DFT results

[MACE-MPA-0 (machine-learned potential)] La2Co2GeSi in P4mm: volume = 20 Å³/atom
[r2SCAN+D4] In₃AsSb₂ in C2/m: volume = 27 Å³/atom
[HSE06+D3] HfSnPtSe₆ in Cm: volume = 25 Å³/atom
[r2SCAN+SOC] ZrCu₂Ga in Fm-3m: volume = 15 Å³/atom
[r2SCAN+D3(BJ)] Mo2S3Te in C2/m: volume = 20 Å³/atom
[PET-OMat-S (machine-learned potential)] alpha-VIr: volume = 14 Å³/atom [measured: volume = 13.67 Å³/atom (diffraction)]
[DFT-HSE06] Cr4CuTe8 in F-43m: volume = 26 Å³/atom
[DFT-HSE06] BeZn₄Te₅ in I-4: volume = 27 Å³/atom
[HSE06+D3] ordered Al₀.₇₅Ga₀.₂₅Te₀.₅Se₀.₅ in Cm: volume = 28 Å³/atom
[DFT-r2SCAN] Ta2NbW2Mo2 in Amm2: volume = 17 Å³/atom
[DFT-HSE06] Ag₂SiTe₃ in Cmc2₁: volume = 31 Å³/atom
[PET-OMat-S (machine-learned potential)] FeSeS in P2₁/c: volume = 15 Å³/atom
[PET-OMat-S (machine-learned potential)] Ti4AuC2Sb in P-6m2: volume = 15 Å³/atom
[DFT-PBEsol] Ti4N4SO in Cm: volume = 17 Å³/atom
[DFT-r2SCAN] ScPdAuAg in I-4m2: volume = 17 Å³/atom
[DFT-PBEsol] Fe₂Pt₄Ni₃ in C2/m: volume = 13 Å³/atom